First-principles data

Calculations on the (101) surface of ScTa2Ga4 (I4/mmm) (8.4 Å film) with r2SCAN yield a surface energy per unit area of 1.65 J m-2.
With r2SCAN, we obtain for Sb2Se4Sr (Fdd2, no. 43) a length of lattice vector a of 12.97 Å, a cell length b of 13.77 Å and a cell parameter along the c axis of 9.185 Å.
With r²SCAN+rVV10, we obtain for a lead atom occupying a manganese lattice site (Pb_{Mn}) in perovskite lutetium manganite (25% Pb) a total spin moment ms of the cell of 11 μB and a highest spin moment of any atom of 3.322 μB.
With PBEsol+D3, we obtain for InPO4 (I41/amd) a theoretical width of the largest electronic gap close to EF of 2.978 eV and a theoretical occupied-unoccupied gap of 2.978 eV. When InPO4 (orthorhombic, Cmcm) is measured, the band gap is 4.5 eV.
With HSE06+D3, we obtain for Al2Te5 (C2/m, no. 12) an atomic volume of 32.9 Å3/atom.
With r2SCAN, we obtain for Ag2CuFrTe2 (C2/m, no. 12) an atomic volume of 38.8 Å3/atom.
Calculations on a neutral vacancy on the germanium sublattice (V_{Ge}) (site 2 of 7) in CGe7Si4Sn4 (Pm, no. 6) (32-atom cell) with HSE06 yield a DOS near EF (about ±0.4 eV) of 0.210 states/eV per atom.
With r2SCAN, we obtain for the (100) surface of Au4GaSnSb2 (I4/mmm) (5.6 Å film) an E_vac − EF of 4.47 eV.
Calculations on AgCuMg4(100) surface (I422, no. 97) (13.0 Å film) with r2SCAN yield a surface energy per unit area of 1.07 J m-2.
With r²SCAN+D3(BJ), we obtain for GaSc2Sn3(101) surface (I41/amd, no. 141) (8.2 Å film) a DOS near EF (about ±0.2 eV) of 0.595 states/eV per atom.
Calculations on a neutral platinum-on-lanthanum antisite (Pt_{La}) in Ga2InLaPt (P4/nmm, no. 129) (30-atom cell, from the pure elements) with r²SCAN+SOC (remark: doubtful: it includes the strain energy of another functional's geometry) yield a formation energy of 4.21 eV.
Calculations on orthorhombic SiAs2 (Pbam) with evGW0@r²SCAN yield a theoretical minimum direct band gap of 1.854 eV.
With PBEsol, we obtain for a (010)-oriented slab of Cr2V3W3 (about 8 Å thick ({110} on the underlying tetragonal axes), with Nb for the outermost V) an E_vac − EF of 4.77 eV.
With HSE06, we obtain for AlF5Tl2 (Cmcm, no. 63) a length of lattice vector a of 9.003 Å, a cell length b of 9.008 Å and a cell parameter along the c axis of 7.504 Å. In the lab, AlF5Tl2 (Cmcm) shows a = 8.24, b = 10.06, c = 7.46 Å (diffraction, on the paper's own axes).
Calculations on a scandium atom occupying a hafnium lattice site (Sc_{Hf}) in C3HfTi5 (C2/m, no. 12) (1 in 4) with HSE06 yield a DOS near EF (about ±0.4 eV) of 0.437 states/eV per atom.
With WC, we obtain for FeSbSe(010) surface (P21/c, no. 14) (12.1 Å film) an E_vac − E_VBM of 4.63 eV.